DFT results

formula, space group, system, method, remark, calculated energy band gap [eV], experiment
Ba2CdF6, P-3m1, on the lattice of Ba2MgF6, DD-RSH-CAM, -, 11.0, -
CsKRb2Te2, P-3m1, -, GGA-PBEsol, -, 1.5, -
bismuth sulfobromide (BiSBr), P2_1/m, -, rVV10, -, 1.3, BiSBr (Pnma): band gap 1.95 eV (experimental value quoted from Springer Materials)
V6Mo, R-3, -3% biaxial strain in the (0001) plane, HSE, -, 0.0, -
Sr2MgAg, R3m, -, HSE, -, 0.0, -
YPd5Te, P4/mmm, -, HISS, -, 0.0, -
Ga2AlN3, Imm2, "+2% biaxial strain in the (001) plane, other dimensions held", HSE, -, 3.5, "Ga2AlN3 (alloy, P63mc): band gap 4.09 eV (film, photoluminescence peak)"
BaAgAuF6, C2, +4.5% shear strain between [001] and [010], HSE, "doubtful: the k-points may have missed a band edge, or a crossing of bands", 2.7, -
low-pressure magnesium boron nitride, -, at 8 GPa, SCAN0, -, 3.6, -
TiV3NiZn, I4/mmm, -, HSEsol, -, 0.0, -
Mg2Rh2Ge, C2/m, -, PBEsol+DMFT, -, 0.0, -
CsZnTlF4, I4mm, +2% uniaxial strain along [001], MGGAC, -, 4.5, -
K2NiF4-type rubidium tetrafluorozincate, -, -, HSEsol, -, 6.6, -
SrCaPBr, R3m, -, LDA, -, 1.5, -
Fe3Co4Ga, P4/mmm, -, HSE, -, 0.0, -
LuAgSSe, R-3m, "+3% biaxial strain in the (11-20) plane, other dimensions held", HSE, -, 2.1, -
rock-salt indium monotelluride, -, +1.2% biaxial strain in the (111) plane, rSCAN, -, 0.0, "unstrained InTe (I4/mcm): band gap 0.22 eV (polycrystal, optical absorption)"
Hf2MoSiC4, P3m1, "+2.25% uniaxial strain along [1-100], other dimensions held", GGA-PBEsol, -, 0.0, -
Pb2TeBr2, C2/m, -, DD-r2SCANH, -, 2.6, -
Nb3TiCN2, Imm2, -, HSE, -, 0.0, -
ScPd2Zn2, P-3m1, -, HSE, -, 0.0, -
InAl4N2As3, I-4m2, on the lattice of GaAl4N2As3, TASK, -, 0.0, -
h-BN, P63/mmc, -, QSGW, "doubtful: the step to a band edge, which was taken from another method's bands, may not hold here", 6.9, "band gap 6.4 eV (hexagonal, approximate)"
ordered AlP0.2As0.8, Imm2, -, HISS+SOC, -, 2.3, -